Within PBEsol, Bi2Mg4Se (space group P4/mmm, tetragonal) is found to have a formation energy per atom of -0.23 eV/atom.
Within PBE, Ta3Hf2C5 (space group C2/m, monoclinic) is found to have a min. Hf–1NN distance of 2.276 Å and a largest Hf–ligand distance in the first coordination shell of 2.304 Å.
TiHfSi4 (space group Amm2, orthorhombic) was studied in WC, where its DOS within ~0.2 eV of EF equals 0.238 states/eV per atom.
Mo5W3N8 (space group C2/m, monoclinic) (+2% uniaxial strain along [001], other dimensions held) was studied in PBEsol, where its DOS within ~0.4 eV of EF equals 0.452 states/eV per atom, its strain energy Es equals 7.285 meV/atom and its axial stress under uniaxial loading (tensile positive) equals 11.69 GPa.
Ga2S2Te (space group I4/mmm, tetragonal) was studied in PET-MAD-S 1.6 (machine-learned potential), where its softest optical mode frequency at q = 0 (negative if unstable) equals 46.24 cm⁻¹.
GeSiO4 (space group P2_1, monoclinic) (-0.75% biaxial strain in the (001) plane) was studied in PBE, where its directionally averaged hole effective mass (harmonic mean) equals 2.646 m0.
Within PBE+D3(BJ), Ga2TeSe (space group P3m1) is found to have an average volume per atom of 27.2 Å³/atom.
SrPbF4 (space group R-3m, rhombohedral) (on the lattice of BaSrF4) was studied in optB88-vdW, where its computed Eg^dir equals 4.922 eV.
Within PBEsol, B-type scandium(III) oxide (space group C2/m, monoclinic) (+3% uniaxial strain along [001]) is found to have a lattice parameter a of 13.03 Å, a cell parameter along the b axis of 3.178 Å, a c lattice constant of 8.215 Å, a ρ_calc of 4.113 g/cm³, an average nearest-neighbor distance of 2.065 Å and a min. O–1NN distance of 2.024 Å. Experiment gives unstrained Sc2O3 (monoclinic, C2/m) a density of 4.163 g/cm³.
Within MACE-MPA-0+D3(BJ) (machine-learned potential), yttrium(III) oxide (space group P6/mmm, hexagonal) (started as P-62m) is found to have an average volume per atom of 18.8 Å³/atom. As measured, Y2O3 (Ia-3) has a volume of 14.89 Å³/atom (diffraction).
An ultrathin sheet of ZnHgI4 was studied in LDA, where its ionization potential equals 6.48 eV.
Within PBE+D3, thortveitite-type indium digermanate (space group C2/m, monoclinic) (at 6 GPa) (remark: doubtful) is found to have a directionally averaged hole effective mass (harmonic mean) of 1.780 m0.
Within PBEsol, ZrHfCN (space group P4/mmm, tetragonal) (at 3 GPa) is found to have a softest optical mode frequency at q = 0 (negative if unstable) of 189.7 cm⁻¹.
Within PBE, Ni2RuSi6 (space group P-3m1, trigonal) is found to have a formation energy per atom of -0.34 eV/atom.
Zr3HfO8 (space group Pmm2, orthorhombic) (+3% biaxial strain in the (001) plane, other dimensions held) was studied in PBE, where its average nearest-neighbor distance equals 2.100 Å, its min. Zr–1NN distance equals 2.098 Å and its largest Zr–ligand distance in the first coordination shell equals 2.110 Å.
Within PBE0@PBE, SnMg2SiN4 (space group C2, monoclinic) (+3.6% biaxial strain in the (001) plane, other dimensions held) is found to have a computed Eg^dir of 3.649 eV.
Within MACE-MPA-0 (machine-learned potential), Co3Ti3Ge2Si (space group P-6, hexagonal) (-0.75% biaxial strain in the (10-10) plane) is found to have a strain energy Es of 1.245 meV/atom and a mean in-plane stress (negative in compression) of -1.987 GPa.
Within PBE, Sc6Co6NiAl16 (space group Fm-3m) is found to have a formation energy per atom of -0.57 eV/atom.
Within PET-MAD-S 1.6 (machine-learned potential), Ga2In4As3Sb3 (space group Amm2, orthorhombic) (at 3 GPa) is found to have an average volume per atom of 23.5 Å³/atom.
Within PBEsol+D3, 4H-SnSe2 (space group P63mc) (-1.5% biaxial strain in the (0001) plane) is found to have a computed Eg^dir of 0.463 eV. Measurements on unstrained SnSe2 (CdI2 type, P-3m1) find a smallest direct gap of 1.62 eV (single crystal, 300 K, forbidden direct transitions, optical absorption edge).
GaScLa2O6 (space group Fm-3m, cubic) was studied in MACE-MPA-0 (machine-learned potential), where its bulk modulus K equals 175 GPa.
Within PBE, MgPb2S2Se (space group P3m1, trigonal) is found to have a formation energy per atom of -0.78 eV/atom.
Within SevenNet-l3i5 (machine-learned potential), Sc2Zn3O6 (space group R3m, rhombohedral) is found to have an average volume per atom of 12.6 Å³/atom.
Within PET-MAD-S 1.6 (machine-learned potential), Al2PSb (space group R3m, rhombohedral) (+1.6% biaxial strain in the (0001) plane) is found to have an average volume per atom of 25.4 Å³/atom.